Computed values

## copper scandium aluminum oxide (Cu2ScAlO4) (P-6m2, No. 187), biaxial ε_∥ = +3%, (11-20) plane
LDA results
remark: doubtful
direction-averaged hole mass m_h (harmonic mean): 2.067 m₀

## cobalt platinum telluride (CoPtTe2) (P-3m1, No. 164)
r2SCAN results
remark: doubtful: it includes the strain energy of another functional's geometry
enthalpy of formation: -0.04 eV/atom

## aluminum antimonide, isolated sheet, uniaxial ΔL/L_0 = -0.75% along the in-plane direction orthogonal to a shortest lattice vector
PBEsol results
DOS within ~0.2 eV of E_F: 0.481 states/eV per atom
total energy per atom referenced to zero strain: -0.908 meV per atom
σ_2D (uniaxial, tensile positive): 0.524 N/m

## trirutile Cr2WO6, ferromagnetic order
RPBE results
remark: doubtful: it includes the strain energy of another functional's geometry
enthalpy of formation: -1.95 eV/atom

## TaMoSeTe3, isolated sheet
PBEsol results
remark: doubtful
E_vac − E_F: 4.89 eV

## tungsten vanadium nitride (W4VN5) (I4/m, No. 87), in the unit cell of Nb4VN5
PBEsol results
net spin moment: 0.21 μ_B/atom

## iridium platinum germanide (IrPtGe2) (Pmn2_1, No. 31), P = 3 GPa
r2SCAN results
a-axis lattice constant: 3.659 angstrom
lattice parameter b: 5.533 angstrom
lattice parameter c: 6.194 angstrom
mass density: 14.10 g/cm3
average nearest-neighbor distance ⟨d_NN⟩: 2.464 angstrom
minimum first-shell distance around Ir: 2.477 angstrom

## ordered GaSe0.5S0.5, isolated sheet
r2SCAN results
remark: doubtful
CBM depth below vacuum: 3.69 eV

## Co6TiSiGe5 (P6mm), -1.5% uniaxial strain along [0001]
PBEsol results
cell volume per atom: 12.2 Å³/atom

## potassium chromium trifluoride (I4/mcm, No. 140)
HSE06 results
maximum spin magnetic moment on a single atom: 3.717 μB
lab value: KCrF3 (monoclinic perovskite (I112/m), C2/m): ordered moment 3.34 μB (for Cr, 10 K, neutron powder diffraction)

## ordered HfSe1.25Te0.75 (Cm, No. 8), Cm site ordering, fraction of unlike pairs = 33%
PBE+D3(BJ) results
a-axis lattice constant: 26.15 angstrom
lattice parameter b: 3.757 angstrom
lattice parameter c: 6.526 angstrom
mass density: 7.975 g/cm3
average nearest-neighbor distance ⟨d_NN⟩: 2.715 angstrom
interaxial angle β in the conventional cell: 104.4 degrees

## Al6N3P2As (P3m1, No. 156)
MACE-MPA-0 (machine-learned potential) results
enthalpy of formation: -0.75 eV/atom

## L12 NbCo3
rSCAN results
DOS within ~0.2 eV of E_F: 0.728 states/eV per atom
average electron speed at the Fermi level: 3.144 10⁵ m/s

## ordered Mg0.5Zn0.5 (Pm-3m, No. 221), P = 5 GPa
PBEsol results
DOS within ~0.2 eV of E_F: 0.300 states/eV per atom
average electron speed at the Fermi level: 12.71 10⁵ m/s

## Sn3Zn2CdS3Se3 (P31m, No. 157)
HSE06@PBE results
calculated lowest direct bandgap: 1.618 eV

## intermetallic CoCu (P-6m2, No. 187)
revTPSS results
DOS within ~0.2 eV of E_F: 0.737 states/eV per atom
average electron speed at the Fermi level: 4.101 10⁵ m/s
near-E_F spin polarization: -55.96 %
maximum spin magnetic moment on a single atom: 1.601 μB

## SrAl2SnO6 (P4/mmm)
rigid-ion Morse (force field) results
elastic modulus C44: 109.4 GPa
VRH Poisson's ratio: 0.335

## SnGePb4 (P3m1), at 1.5 GPa
r2SCAN results
a-axis lattice constant: 4.645 angstrom
lattice parameter c: 11.58 angstrom
mass density: 7.829 g/cm3
average nearest-neighbor distance ⟨d_NN⟩: 2.813 angstrom
minimum first-shell distance around Sn: 2.870 angstrom
longest Sn bond length in the first coordination shell: 2.908 angstrom

## CaTiO2I2 (P4mm, No. 99), P = 2 GPa
LDA results
cell volume per atom: 18.7 Å³/atom

## intermetallic RuCoAl2 (P4/mmm, No. 123), uniaxial strain ε = -1% along [110]
r2SCAN results
DOS within ~0.2 eV of E_F: 0.432 states/eV per atom
average electron speed at the Fermi level: 5.342 10⁵ m/s

## δ-tungsten mononitride (P-6m2, No. 187), uniaxial strain ε = +1.5% along [11-20]
r2SCAN results
cell volume per atom: 10.3 Å³/atom
lab value: unstrained WN (P-6m2): volume 10.23 Å³/atom (diffraction)

## tantalum(V) oxide (Cmmm, No. 65), biaxial ε_∥ = -1%, (100) plane
PBE results
direction-averaged hole mass m_h (harmonic mean): 2.181 m₀
total energy per atom referenced to zero strain: 4.563 meV per atom
mean in-plane stress (negative in compression): -4.961 GPa

## intermetallic Zr2Ag (I4/mmm, No. 139)
MACE-MPA-0 (machine-learned potential) results
cell volume per atom: 21.5 Å³/atom
lab value: volume 21.08 Å³/atom (diffraction)

## Ga4P3As (Cm)
GFN1-xTB (tight binding) results
Hill shear modulus: 35.87 GPa
modulus of elasticity (Hill average): 91.15 GPa
VRH Poisson's ratio: 0.271
empirical Vickers hardness estimate: 5.416 GPa
v_L (polycrystal): 5.298 km/s
polycrystalline shear wave velocity: 2.971 km/s